{"formula": "Cd2Zn3S2Te3", "sg": "R3m", "case": "at 1.5 GPa", "xc": "HSE06", "lowest zone-centre optic mode frequency (negative when imaginary) [cm^-1]": 25.41}
{"formula": "YSc3Al4Ge4", "sg": "Cm, no. 8", "xc": "r²SCAN", "average volume per atom [A^3/atom]": 19}
{"formula": "Ag3SO4F", "sg": "P-43m, no. 215", "case": "at 4 GPa", "xc": "HSE06", "calculated minimum direct band gap [eV]": 3.797}
{"formula": "B11 TiAg", "sg": "P4/nmm, no. 129", "xc": "HISS", "density of states N(E) averaged over approximately EF ± 0.2 eV [states/eV per atom]": 0.291, "average Fermi velocity [10⁵ m/s]": 4.511}
{"formula": "NbMoN", "sg": "P4/nmm, no. 129", "case": "-1% biaxial strain in the (001) plane", "xc": "BLYP", "average volume per atom [A^3/atom]": 13}
{"formula": "CsBeBrCl2", "sg": "Cc", "case": "+2.4% uniaxial strain along [100]", "xc": "r2SCANh", "calculated minimum direct band gap [eV]": 6.487}
{"formula": "GeSb2Se2Te2", "sg": "R-3m, no. 166", "case": "+1% biaxial strain in the (10-10) plane", "xc": "r²SCAN", "lowest zone-centre optic mode frequency (negative when imaginary) [cm^-1]": -63.19}
{"formula": "InGaPSb", "sg": "Pmm2", "case": "+1.5% uniaxial strain along [100]", "xc": "CHGNet 0.3.0 (machine-learned potential)", "remark": "doubtful: it relaxed to a cell whose proportions differ from the given one's by over 8%; without LO-TO splitting", "highest-frequency Γ mode without LO–TO splitting [cm^-1]": 228}
{"formula": "CdSc2O4", "sg": "Fd-3m, no. 227", "xc": "r²SCAN", "ρ [g/cm³]": 4.857, "⟨dNN⟩ [angstrom]": 2.129, "a-axis lattice constant [angstrom]": 8.997, "average distance from Sc to its 6 nearest neighbors [angstrom]": 2.119}
{"formula": "BaMgBiF", "sg": "P4/nmm, no. 129", "xc": "PBEsol", "calculated minimum direct band gap [eV]": 0.975, "experiment": "band gap 0.9 eV (LaOAgS-type (1111) tetragonal, powder, diffuse reflectance)"}
{"formula": "Hf3Zn2In", "sg": "P4/mmm", "case": "+1% uniaxial strain along [001]", "xc": "WC", "density of states N(E) averaged over approximately EF ± 0.2 eV [states/eV per atom]": 0.749}
{"formula": "Cs2KZrOCl5", "sg": "I4mm, no. 107", "xc": "HSE06", "calculated minimum direct band gap [eV]": 5.075}